Computed values

When CuGeO3 (P21/c) is calculated with r²SCAN+U, the magnetic moment is 0.00 μB/atom.
We ran DFT-HSE06 on Sn5O6 (P21/c) and found that its calculated least direct gap is 2.33 eV.
When KLiNb2O4 (P-3m1) is calculated with DFT-HSE06, the calculated band gap is 2.30 eV.
We ran DFT-HSE06 on MgAl2SnN4 (Pc) and found that its calculated least direct gap is 3.49 eV and its calculated band gap with spin-orbit coupling is 3.49 eV.
We ran DFT-HSE06 on Ni2GeAs2TeO12 (P312) and found that its volume is 10.2 Å³/atom.
We ran DFT-r2SCAN on CsSrTaO4 (Pnma) and found that its formation energy is -2.90 eV/atom.
We ran r²SCAN+U on KCu3Ni3Ga(P2O7)4 (P2) and found that its volume is 10.9 Å³/atom.
We ran DFT-r2SCAN on Ba2NbVC2N2 (Pmma) and found that its volume is 16.5 Å³/atom.
We ran DFT-r2SCAN on TaVCo (Amm2) and found that its volume is 13.8 Å³/atom.
We ran PET-OMat, by classical dynamics on La2CeYTi2O10 (Pm) (temperature: 1600) and found that its mean linear thermal expansion from 300 K to 1600 K in dynamics under a universal potential is 12.2 10⁻⁶/K.
When Sr3Po2Br2 (R-3m) is calculated with DFT-HSE06, the calculated band gap is 2.92 eV.
We ran DFT-r2SCAN on CrReB4 (Pmma) and found that its density is 9.05 g/cm³, its energy above competing phases is 72 meV/atom, its cohesive energy is 6.25 eV/atom and its states at Fermi level is 0.29 per eV per atom.
When BaLa5AlSnN2 (P4/mmm) is calculated with DFT-r2SCAN, the shear modulus is 37 GPa and the Young's modulus is 92 GPa.
When the (100) surface plane of TlIn2Ga2O6(AsO4) (P-1) is calculated with band alignment in G0W0 (on r²SCAN's bands), the ionisation energy by G0W0 is 8.30 eV and the electron affinity by G0W0 at the most stable face is 5.07 eV.
When Be31GeTe32 (P-43m) is calculated with DFT-r2SCAN, the magnetic moment is 0.00 μB/atom.
When ThHfO4 (P-4m2) is calculated with DFT-r2SCAN, the volume is 12.7 Å³/atom.
When a Fe-on-Al substitution (Fe_Al) in Sr2Al2S5 (C2/c) is calculated with the study of a defect (r²SCAN, against HSE06's band edges), the defect's formation energy in mid-gap, under the growth that favours it is 0.14 eV.
We ran DFT-r2SCAN on Mg21O20 (Pmmm) and found that its volume is 11.1 Å³/atom.
When Ba2TiO4 (I4/mmm) is calculated with DFT-r2SCAN, the bulk modulus is 114 GPa.
We ran DFT-r2SCAN on Zr2Ti2N3 (C2/m) and found that its formation energy is -1.76 eV/atom.
We ran G0W0 with spin-orbit coupling on AuScO2 (P63/mmc) and found that its calculated band gap is 3.23 eV.
We ran DFT-PBEsol on pyrochlore iridate Nd2Ir2O7 and found that its volume is 12.6 Å³/atom.
We ran DFT-r2SCAN on Ho3YBe4Si4 (P-3m1) and found that its density is 5.87 g/cm³, its energy above competing phases is -1 meV/atom and its states at Fermi level is 0.40 per eV per atom.
We ran DFT-r2SCAN on TaWN2 (C2/m) and found that its shear modulus is 193 GPa and its Young's modulus is 485 GPa.
When BaPd2Si2 (I4/mmm) is calculated with DFT-r2SCAN, the density is 6.22 g/cm³, the cohesive energy is 4.60 eV/atom and the states at Fermi level is 0.481 per eV per atom.
We ran DFT-r2SCAN on Al3ReO6 (R-3) and found that its largest atomic moment is 0.41 μB, its magnetisation is 0.00 T and its lead of parallel spins over the best other order is -62 meV per magnetic atom.
We ran r²SCAN+rVV10 on PbTiSnO6 (P21/c) and found that its shear modulus is 77 GPa and its Young's modulus is 202 GPa.
When wurtz-stannite Cu2MgSiSe4 is calculated with r²SCAN+rVV10, the density is 4.74 g/cm³, the energy above competing phases is 21 meV/atom and the cohesive energy is 3.83 eV/atom. In the lab, it shows a density of 4.676 g/cm³ (orthorhombic, single crystal, calculated from X-ray cell).
We ran r²SCAN, with faces that a learned potential relaxed and DFT didn't on HoSc3Se (Pbcm) and found that its formation energy of a 5 nm particle, from slabs that a learned potential relaxed and DFT didn't is -0.571 eV per atom.
When MoO3 (Pcca) is calculated with DFT-HSE06, the calculated least direct gap is 2.80 eV. Experiment gives MoO3 (orthorhombic alpha-MoO3, Pnma) a smallest direct gap of 3.2 eV (nanostructure, diffuse reflectance spectroscopy).
We ran DFT-HSE06 on CrZr2O4(AsO4)2 (Pbcn) and found that its calculated band gap is 3.77 eV.
When sapphire (Al2O3) is calculated with DFT-r2SCAN, the mean surface energy of the equilibrium shape is 1.99 J/m², the share of the equilibrium shape on its main form of face is 43 %, the flatness of the equilibrium shape is 1.04, the elongation of the equilibrium shape is 1, the sphericity of the equilibrium shape is 0.94 and the formation energy of a 5 nm particle is -3.174 eV per atom. In experiments on Al2O3 (R-3c), the mean surface energy is 1 J/m² (from equilibrium with liquid nickel, sessile drop).